KAsOF4 (P21/c): theory against experiment

### Volume
| source | value | notes |
|---|---|---|
| r²SCAN | 14.17 Å³/atom | calculated |
| lab | 14.38 Å³/atom | diffraction |